Simulation summary

compound & space group & case & experiment & method & result \\
\hline
Ag$_5$CuSn$_2$ & Pmm2 & - & - & MACE-MPA-0 (machine-learned potential) & mean atomic volume 18.6 Å3/atom \\
KAgZrS$_3$ & Cmcm & - & - & PET-OMAD-S+D3(BJ) (machine-learned potential) & VRH shear modulus G 29.16 GPa; VRH-averaged elastic modulus E 72.37 GPa; ν (Hill average) 0.241; polycrystalline longitudinal sound velocity 4.370 km s⁻¹; polycrystalline transverse sound velocity 2.553 km s⁻¹; elastic-constant Debye temperature T$_D$ 307.1 K \\
TaMoSe$_2$Te$_2$ & P$\bar{6}$m2 & - & - & PBE+D3(BJ) & electronic density of states near the Fermi level (within about 0.2 eV) 0.840 states/eV per atom \\
Ni$_3$CoB$_4$ & Pm & - & - & WC & mean atomic volume 7.9 Å3/atom \\
wurtzite AlP & P6$_3$mc & - & - & MACE-MPA-0 (machine-learned potential) & mean atomic volume 20.8 Å3/atom \\
Mo4SSeTe6 & P3m1 & - & - & r2SCAN+rVV10 & ΔE$_f$ -0.42 eV/atom \\
AlGaO$_3$ & R3c & +1% uniaxial deformation along [0001] & AlGaO3 (alloy, R-3c): band gap 6.45 eV (film, XPS energy-loss onset) & GGA-PBEsol & calculated minimum direct energy gap 3.912 eV \\
L21 Co$_2$MnGa & - & - & ordered moment 3 μB (L21, for Mn) & rSCAN & electronic density of states near the Fermi level (within about 0.2 eV) 0.702 states/eV per atom; mean Fermi velocity ⟨v$_F$⟩ 2.364 10⁵ m/s; spin polarization near the Fermi level 10.37 %; maximum local spin moment 3.084 μ_B \\
1T-SnSe$_2$ & P$\bar{3}$m1 & - & electron mass 0.4 m_e (trigonal) & DFT-LDA & CBM effective mass 0.29 m0 \\
SbBN2 & R3m & - & - & GGA-PBEsol & mean atomic volume 10.5 Å3/atom \\
NiGa$_2$S$_4$ & C2/m & +0.5% uniaxial deformation along [010] & - & DFT-LDA & maximum local spin moment 0.831 μ_B \\
Hf$_3$SnO$_8$ & Pmm2 & - & - & DFT-LDA & CBM effective mass 0.44 m0 \\